DFT results

When WZrTi₂N₄ (#25) is calculated with PBEsol (remark: without LO-TO splitting), the ω_max(Γ) is 691 cm-1.
When HgRhF₆ (#148) is calculated with PBEsol (remark: without LO-TO splitting), the ω_max(Γ) is 561 cm-1.
We ran HISS on MgRuGa (Pmmm) (remark: without LO-TO splitting) and found that its ω_max(Γ) is 313 cm-1.
When rhombohedral Al₄C₃ is calculated with r2SCAN (remark: without LO-TO splitting), the ω_max(Γ) is 886 cm-1. When it is measured, the highest zone-centre phonon is 864 cm⁻¹ (the highest of six Raman-active modes, at room temperature, by Raman spectroscopy, on a powder).
When CdSnTeO₆ (#149) (fixed CdGeTeO₆ cell) is calculated with SevenNet-l3i5 (machine-learned potential) (remark: without LO-TO splitting), the ω_max(Γ) is 684 cm-1.
When InGa2AlP2As2 (Cm) is calculated with r2SCAN (remark: without LO-TO splitting), the ω_max(Γ) is 422 cm-1.
We ran HSE06 on Ti₂NbV₂Fe (#12) (remark: without LO-TO splitting) and found that its ω_max(Γ) is 390 cm-1.
We ran SG4 on B₂AsN (#115) ((001) in-plane biaxial strain of +0.5%) (remark: without LO-TO splitting) and found that its ω_max(Γ) is 828 cm-1.
When MoTi₃Si₄ (#25) is calculated with PET-OMat-S (machine-learned potential) (remark: without LO-TO splitting), the ω_max(Γ) is 424 cm-1.
We ran PBEsol on BeCd₄Se₃Te₂ (#44) (fixed BeZn₄Se₃Te₂ cell) (remark: without LO-TO splitting) and found that its ω_max(Γ) is 533 cm-1.
We ran PBEsol on BaAuGe₂ (#166) (remark: without LO-TO splitting) and found that its ω_max(Γ) is 172 cm-1.
When Ba₃La (#65) is calculated with HSE06 (remark: without LO-TO splitting), the ω_max(Γ) is 75 cm-1.